Computed values

1. Ga₄AlAs₂Sb₃ [#44], +1% biaxial strain parallel to (100): r2SCAN meta-GGA volume 26.8 Å3/atom
2. VPtSe₃Te [#8]: rev-vdW-DF2 volume 21.9 Å3/atom
3. MgSn₂HgSe₄ [#10]: DFT (PBEsol) volume 24.1 Å3/atom
4. LiVPtHg [#216]: TM volume 15.0 Å3/atom
5. Cs₂Cd₂SbBi [#99]: r2SCAN meta-GGA volume 38.2 Å3/atom
6. CsKMoOF₅ [#44], +1% biaxial strain parallel to (010): HSE06 hybrid DFT volume 21.0 Å3/atom
7. MgPbSnTe3 [P3m1], -3% uniaxial strain along [0001]: DFT-LDA volume 28.9 Å3/atom
8. SrCa3Cu4 [P3m1], -1% uniaxial strain along [1-100]: PET-OMAD-S (machine-learned potential) volume 26.7 Å3/atom
9. ZnCd₃SeTe₃ [#38]: r2SCAN meta-GGA volume 31.9 Å3/atom
10. SrCaBi6 [Cmmm], Cmmm order: DFT (PBEsol) volume 30.4 Å3/atom
11. RbAgC₂ [#131]: DFT (PBEsol) volume 26.6 Å3/atom
12. Ag₃Cu₂NiSn₂ [#160]: PET-OMat-S (machine-learned potential) volume 16.7 Å3/atom
13. C₁₀H₈Br₂Cl₂N₂Pt [#2], at p = 4 GPa: rVV10 volume 11.1 Å3/atom [experiment: C10H8Br2Cl2N2Pt (P-1) at ambient pressure: volume 13.07 Å³/atom (150 K, diffraction)]
14. RbKCdO2 [I4mm], +3% biaxial strain in the (001) plane: PBEsol+D3(BJ) volume 22.3 Å3/atom
15. Heusler MnRh₂Si: r2SCAN meta-GGA volume 13.2 Å3/atom
16. Ca₅MgTe₅S [#8]: PET-MAD-S 1.6+D3(BJ) (machine-learned potential) volume 29.3 Å3/atom
17. W5Sn [Cmmm]: r2SCAN meta-GGA volume 16.6 Å3/atom
18. ordered In₀.₅Al₀.₅As [#156], -3% biaxial strain parallel to (112̄0): LAK volume 25.6 Å3/atom
19. Ni₃Sb [#194], at p = 5 GPa: DFT (PBEsol) volume 12.1 Å3/atom [experiment: Ni3Sb (Pmmn) at ambient pressure: volume 13.02 Å³/atom (diffraction)]
20. TiPt₂Al₅ [#139]: MACE-MPA-0 (machine-learned potential) volume 15.3 Å3/atom
21. Ba₂CuO₃ [#71]: r2SCAN meta-GGA volume 17.0 Å3/atom
22. Ti₂Nb₃Cu₅ [#123]: DFT (PBEsol) volume 14.2 Å3/atom
23. GaAsO₃ [#160]: DFT (PBEsol) volume 12.4 Å3/atom
24. C₁₀H₁₂P₂O₄ [#2], at p = 1 GPa: rVV10 volume 9.8 Å3/atom